First-principles data

In experiments on KClO3 (P21/m), the formation enthalpy is -397.7 kJ/mol (298.15 K, National Bureau of Standards evaluation of thermochemical measurements). monoclinic KClO3 (space group P21/m) was studied in HSE06, where its formation enthalpy equals -0.69 eV/atom.

Experimentally, Ti (P63/mmc) has a shear modulus of 45 GPa (298 K, annealed), a Young's modulus of 116 GPa (hcp), a Poisson's ratio of 0.35 (298 K), a C11 of 160 GPa (experimental value quoted from Landolt-Börnstein), a C12 of 92 GPa (hcp) and a C13 of 69 GPa (hcp alpha, single crystal, ultrasonic). Within BLYP, hcp titanium is found to have a shear modulus (isotropic average) of 42.3 GPa, an aggregate Young's modulus of 112 GPa, a Poisson's ratio (polycrystalline average) of 0.323, a C$_{11}$ of 164 GPa, a C$_{12}$ of 74.5 GPa and a C$_{13}$ of 75.5 GPa.

In the lab, YAg (Pm-3m) shows a volume of 23.70 Å³/atom (diffraction). CsCl-type YAg was studied in PBE+D3, where its cell volume per atom equals 23.2 Å³ per atom.

Measurements on AgBiP2S6 (P-1) find a volume of 21.67 Å³/atom (293 K, diffraction). AgBiP$_{2}$S$_{6}$ (space group P-1, no. 2) was studied in optB88-vdW, where its cell volume per atom equals 22.4 Å³ per atom.